DFT-PBE gives NaSe₂Yb (R3̄m, No. 166) (uniaxial [11̄00] strain of -2%) an atomic volume of 24.9 A^3/atom. Experimentally, unstrained NaSe2Yb (R-3m) has a volume of 24.67 Å³/atom (298 K, diffraction).
SevenNet-0 (machine-learned potential) gives zincblende NSc (F4̄3m, No. 216) an atomic volume of 14.7 A^3/atom. Experiment gives NSc (Fm-3m) a volume of 11.39 Å³/atom (diffraction).
MACE-MPA-0 (machine-learned potential) predicts that Cs2TaNbO6 (Fm-3m) has an atomic volume of 14.4 A^3/atom.
PBE+U gives BiInMn₂O₆ (R3, No. 146) an atomic volume of 12.4 A^3/atom.
DFT-PBEsol gives YCo6Ge6 (P6/mmm) an atomic volume of 13.3 A^3/atom.
MACE-MPA-0 (machine-learned potential) predicts that AgAl₉CuIr (P4mm, No. 99) (+0.75% (001) biaxial strain) has an atomic volume of 15.3 A^3/atom.
DFT-PBEsol predicts that N₅Ti₃V₂ (R3̄m, No. 166) (uniaxial [0001] strain of +3%) has an atomic volume of 9.1 A^3/atom.
DFT-PBE predicts that CuF₄Sc (R3̄m, No. 166) has an atomic volume of 12.2 A^3/atom.
CHGNet 0.3.0 (machine-learned potential) gives 39R-CSi (uniaxial [0001] strain of +1.5%) an atomic volume of 10.5 A^3/atom. When unstrained CSi (P3m1) is measured, the volume is 10.33 Å³/atom (diffraction).
PET-MAD-S 1.6 (machine-learned potential) predicts that SiO2 (P1) (-3.6% biaxial strain in the (001) plane) has an atomic volume of 16.1 A^3/atom. When unstrained SiO2 (P1) is measured, the volume is 14.74 Å³/atom (diffraction).
vdW-DF-C09 predicts that CdCl2-type CoCl2 (R-3m) (-0.8% uniaxial strain along [11-20]) has an atomic volume of 18.4 A^3/atom. Measurements on unstrained CoCl2 (R-3m) find a volume of 21.09 Å³/atom (diffraction).
DFT-PBEsol predicts that Al₂LaSe₆Y (R32, No. 155) has an atomic volume of 22.8 A^3/atom.